DFT results

DFT-PBEsol predicts that B33 ZrNi [Cmcm, no. 63] has a crystal density of 7.71 g/cc and a D(EF) of 0.64 per eV per atom.
DFT-HSE06 predicts that KGaSbH [P3m1, no. 156] has a net spin moment of 0.0 μB/atom.
r2SCAN with spin-orbit coupling predicts that WI4Cl2 [P-1, no. 2] has a r2SCAN+SOC band gap of 0.00 eV.
r2SCAN+rVV10 gives LaRhSb [Pnma, no. 62] an atomic volume of 23 Å^3/atom.
r2SCAN+U gives perovskite scandium chromite a maximum local magnetic moment of 2.36 μ_B, a μ_0M_s of 0.00 T and an energy gain of the FM state over the most stable alternative spin configuration of -14 meV per magnetic atom. As measured, it has an ordered moment of 2.7 μB (for Cr, 1.5 K, neutron powder diffraction).
G₀W₀@r2SCAN gives KLi3TiS4 [P-43m, no. 215] a minimum direct G0W0 band gap (r2SCAN starting point) of 5.30 eV and an Eg,dir − Eg (G0W0 on r2SCAN) of 0.25 eV.
r2SCAN+rVV10 gives LuY2IrI3 [P21/m, no. 11] a crystal density of 7.00 g/cc, an energy above the convex hull of competing phases of 35 meV per atom, a cohesive energy (E_coh) of 4.89 eV/atom and a D(EF) of 0.34 per eV per atom.
DFT-r2SCAN predicts that BaPdO2 [Cmcm] has a crystal density of 6.02 g/cc and a cohesive energy (E_coh) of 4.76 eV/atom.
r2SCAN+rVV10 gives Cs2K5O2I3 [I4/mmm, no. 139] a lowest optical phonon frequency of 20 cm^-1, a highest zone-centre phonon wavenumber with the longitudinal-optical (LO) correction of 323 cm^-1 and a frequency of K vibrating in phase with its periodic images of 118 cm^-1.
DFT-r2SCAN predicts that LaHg4In4Pb8 [I4/m] has a crystal density of 10.41 g/cc, a cohesive energy (E_coh) of 2.29 eV/atom and a D(EF) of 0.482 per eV per atom.
HSE06+D3 gives NH4GaH3Br [P63mc, no. 186] a computed minimum vertical gap between the valence and conduction bands of 5.49 eV, a crystal density of 2.05 g/cc and an energy above the convex hull of competing phases of 118 meV per atom.
r2SCAN, from the Fermi surface predicts that Ta4NiGa [P4/mcc, no. 124] has a directionally averaged Drude plasma energy of 2.46 eV.
r2SCAN with spin-orbit coupling, by independent particles and with the shift to HSE06's gap, at long wavelengths predicts that Ge2As2Se5 [P-3m1, no. 164] (gap: HSE06, wavelength: 589, thickness: 500) has a long-wavelength refractive index (IPA + SOC) of 6.21 and a zero-frequency IPA birefringence including spin–orbit interaction of 0.538.
DFT-r2SCAN gives CuGaGe2P4 [P-42c, no. 112] a ΔHf of -0.2 eV/atom.
r2SCAN+rVV10 predicts that CsInSBr2 [P21/c, no. 14] has a net spin moment of 0.0 μB/atom.
r2SCAN+rVV10 gives Hg3Zn7Cl20 [C2] an atomic volume of 25 Å^3/atom.